Simulation summary

| Formula | Symmetry | Case | expt. | Theory | Remark | Computed band gap E_g [eV] |
|---|---|---|---|---|---|---|
| tetragonal V7Ru | I4/mmm | -3% uniaxial strain along [001] | - | HSE | - | 0.0 |
| rhombohedral SrTiH4 | R-3m | - | - | GGA-PBEsol | - | 0.0 |
| trigonal HfNbCSb | P-3m1 | - | - | GGA-PBEsol | - | 0.0 |
| monoclinic ordered In0.4Ga0.6P0.8As0.2 | Cm | at 4 GPa | - | TASK | - | 2.1 |
| hexagonal ordered NaHgGe0.5Sn0.5 | P-6m2 | - | - | r²SCAN | - | 0.0 |
| orthorhombic SnO2 (tin dioxide) | Pbca | - | SnO2 (rutile, P42/mnm): band gap 3.8 eV (powder, UV-vis-NIR diffuse reflectance) | HSE | - | 3.0 |
| orthorhombic ordered Ge1.5Si1.5C | Pmm2 | - | - | HSE | - | 0.5 |
| perovskite Ti3AlN | - | - | - | BLYP | - | 0.0 |
| tetragonal CoPtNi2Cu4 | I4mm | - | - | HISS | - | 0.0 |
| monoclinic SrO4 (strontium superoxide) | P2/m | - | - | r²SCAN | doubtful: a missing or small moment may come from starting with too little spin, or none | 0.0 |
| monoclinic CoNiAlSi2 | P21/m | - | - | HSE12s | - | 0.0 |
| orthorhombic Cs2Na2ZrSe4 | C222 | - | - | HSE | - | 3.4 |
| V2MoO8 | Cmm2 | +1.5% uniaxial strain along [100] | - | DD-r2SCANH | - | 2.2 |
| trigonal GeSiC | P-3m1 | - | - | rev-vdW-DF2 | - | 0.0 |
| monoclinic CrFe3PtNi | Pm | - | - | GGA-PBEsol | doubtful | 0.0 |
| orthorhombic Ag3Pd3InSb | Imm2 | -1.2% biaxial strain in the (010) plane | - | HSE | - | 0.0 |
| orthorhombic WTeO6 | Cmmm | - | - | PBE0@PBE | - | 3.6 |
| AgHg2InSe2S2 | Fmm2 | - | - | HSE | - | 0.7 |
| monoclinic CaWO4 (calcium tungstate) | P2/c | - | - | r2SCAN0 | - | 6.0 |
| orthorhombic Rb2TlPO4 | Imm2 | on the lattice of K2TlPO4 | - | HSE | - | 5.2 |
| triclinic NaLi3PtO4 | P1 | - | - | r²SCAN | - | 0.0 |
| monoclinic Cs3RhF6 | C2/m | +2% uniaxial strain along [010] | - | HSE | - | 4.7 |
| triclinic ordered Ba0.5Sr0.5Ga | P-1 | P-1 order with 67% unlike pairs | - | GGA-PBEsol | - | 0.0 |
| rhombohedral Ca4Co3Ir3Pb2 | R-3m | +3% biaxial strain in the (0001) plane, other dimensions held | - | TASK | - | 0.0 |